{"compound": "BiScTe3", "space_group": "R3m, No. 160", "system": "holes", "method": "r2SCAN with spin–orbit coupling", "remark": "The undoped crystal's own electrons and holes change the coefficient by 10 μV/K or more up to 10¹⁹ per cm³ at 300 K, up to 10¹⁹ at 600 K and up to 10²⁰ at 900 K, and the second set's often at heavier doping and lower temperature too. Those values hang on the gap, and on giving electrons and holes the same relaxation time. r2SCAN usually makes a gap too narrow. HSE06 gives these bands a gap of 0.03 eV", "thermoelectric power (TEP) at 600 K with doping of 1e+18 per cubic centimetre [uV/K]": 22, "thermoelectric power (TEP) at 600 K with doping of 1e+19 per cubic centimetre [uV/K]": 81, "thermoelectric power (TEP) at 600 K with doping of 1e+20 per cubic centimetre [uV/K]": 135, "thermoelectric power (TEP) at 600 K with doping of 1e+21 per cubic centimetre [uV/K]": 52}
{"compound": "Tl2PdCl6", "space_group": "Fm-3m, No. 225", "system": "at 300 K", "method": "r2SCAN+rVV10", "size of cubic forces relative to harmonic forces in per cent for classical thermal motion": 18, "percent of heat-carrying phonon scattering due to four-phonon processes": 30, "wave-like tunneling share of κ_L in percent": 18}
{"compound": "Ti3AlC2", "space_group": "P63/mmc", "method": "r2SCAN with spin–orbit coupling", "remark": "The undoped crystal's own electrons and holes change the coefficient by 10 μV/K or more up to 10²¹ per cm³ at 300 K, up to 10²¹ at 600 K and up to 10²¹ at 900 K, and the second set's often at heavier doping and lower temperature too. Those values hang on the overlap, and on giving electrons and holes the same relaxation time. r2SCAN can close a real gap. HSE06 gives these bands no gap", "300 K conductivity-to-relaxation-time ratio (undoped) [×10¹⁸ per Ω m s]": 220, "600 K conductivity-to-relaxation-time ratio (undoped) [×10¹⁸ per Ω m s]": 230, "900 K conductivity-to-relaxation-time ratio (undoped) [×10¹⁸ per Ω m s]": 230}
{"compound": "SrCu", "space_group": "P6_3/mmc, No. 194", "method": "r2SCAN+rVV10", "remark": "without LO-TO splitting", "maximum zone-center phonon frequency (no LO-TO splitting) [cm^-1]": 180}
{"compound": "CaNb4O11", "space_group": "P6_322, No. 182", "method": "DFT (r2SCAN)", "E_above_hull [meV per atom]": 2, "cohesive energy per atom [eV per atom]": 6.71, "density [g/cm^3]": 4.72}
{"compound": "GeS (germanium monosulfide)", "space_group": "P2_1/m, No. 11", "system": "electrons", "method": "HSE06 with spin–orbit coupling", "thermoelectric power (TEP) at 900 K with doping of 1e+18 per cubic centimetre [uV/K]": -132, "thermoelectric power (TEP) at 900 K with doping of 1e+19 per cubic centimetre [uV/K]": -268, "thermoelectric power (TEP) at 900 K with doping of 1e+20 per cubic centimetre [uV/K]": -122}
{"compound": "Ba2CaSnSe4", "space_group": "P2/m, No. 10", "system": "holes", "method": "HSE06 with spin–orbit coupling", "thermoelectric power (TEP) at 900 K with doping of 1e+18 per cubic centimetre [uV/K]": 729, "thermoelectric power (TEP) at 900 K with doping of 1e+19 per cubic centimetre [uV/K]": 531, "thermoelectric power (TEP) at 900 K with doping of 1e+20 per cubic centimetre [uV/K]": 335, "thermoelectric power (TEP) at 900 K with doping of 1e+21 per cubic centimetre [uV/K]": 148}
{"compound": "Sr3Se2S", "space_group": "Immm, No. 71", "system": "holes", "method": "HSE06 with spin–orbit coupling", "thermoelectric power (TEP) at 600 K with doping of 1e+18 per cubic centimetre [uV/K]": 600, "thermoelectric power (TEP) at 600 K with doping of 1e+19 per cubic centimetre [uV/K]": 404, "thermoelectric power (TEP) at 600 K with doping of 1e+20 per cubic centimetre [uV/K]": 218, "thermoelectric power (TEP) at 600 K with doping of 1e+21 per cubic centimetre [uV/K]": 84}
{"compound": "YbClF", "space_group": "P4/nmm, No. 129", "method": "r2SCAN with spin–orbit coupling", "remark": "The undoped crystal's own electrons and holes change the coefficient by 10 μV/K or more up to 10¹⁹ per cm³ at 300 K, up to 10²¹ at 600 K and up to 10²¹ at 900 K, and the second set's often at heavier doping and lower temperature too. Those values, of which some even have their sign reversed, hang on the gap, and on giving electrons and holes the same relaxation time. r2SCAN usually makes a gap too narrow. HSE06 gives these bands a gap of 2.61 eV; The holes are so heavy that they may hop rather than move in bands, which the calculation assumes", "Seebeck coefficient S_a of the undoped material at 600 K [uV/K]": -329, "Seebeck coefficient S_a of the undoped material at 900 K [uV/K]": -226, "Seebeck coefficient S_c of the undoped material at 600 K [uV/K]": -329, "Seebeck coefficient S_c of the undoped material at 900 K [uV/K]": -228}
{"compound": "Au3AsS3", "space_group": "R3c", "method": "r2SCAN with spin–orbit coupling", "900 K conductivity-to-relaxation-time ratio (undoped) [×10¹⁸ per Ω m s]": 0.00023}
{"compound": "Ba7Ir(BO3)6", "space_group": "R-3, No. 148", "method": "DFT (r2SCAN)", "root-mean-square displacement of barium along the c axis at 298 K [Å]": 0.096, "Ba RMS displacement ⊥ c at 298 K [Å]": 0.100, "root-mean-square displacement of iridium along the c axis at 298 K [Å]": 0.061, "Ir RMS displacement ⊥ c at 298 K [Å]": 0.072, "root-mean-square displacement of boron along the c axis at 298 K [Å]": 0.084, "B RMS displacement ⊥ c at 298 K [Å]": 0.090}
{"compound": "2H delafossite copper aluminum oxide", "system": "electrons", "method": "PBEsol on HSE06 bands", "drift mobility μ_d at room temperature [cm² V⁻¹ s⁻¹]": 130, "μ_w (300 K) [cm² V⁻¹ s⁻¹]": 90, "diffusion coefficient D at room temperature [cm²/s]": 3.4, "momentum scattering time (300 K) [fs]": 51, "percentage of resistivity due to acoustic-phonon scattering, rounded to the nearest 5 percent": 20, "conductivity effective mass at room temperature [m₀]": 0.71}
{"compound": "MgMnO3 ilmenite", "system": "at 300 K", "method": "r2SCAN+U", "size of cubic forces relative to harmonic forces in per cent for classical thermal motion": 13, "percent of heat-carrying phonon scattering due to four-phonon processes": 4, "wave-like tunneling share of κ_L in percent": 1}
{"compound": "YMoN3", "space_group": "P21/m", "system": "at 300 K", "method": "DFT (r2SCAN)", "median mean free path Λ of thermal energy carriers [nm]": 59, "median speed of heat-carrying phonons [km/s]": 3.2, "median lifetime of the phonons responsible for heat conduction [ps]": 16}
{"compound": "B1 aluminum nitride", "method": "DFT (r2SCAN)", "volume [Å³ per atom]": 8.2, "measured": "AlN (P63mc): volume 10.43 Å³/atom (diffraction)"}
{"compound": "Ba2ZnBiSb", "space_group": "Cmc2_1, No. 36", "method": "HSE06 with spin–orbit coupling", "Seebeck coefficient S (undoped, DOS scattering, 300 K) [uV/K]": -378, "Seebeck coefficient S (undoped, DOS scattering, 600 K) [uV/K]": -201, "Seebeck coefficient S (undoped, DOS scattering, 900 K) [uV/K]": -129}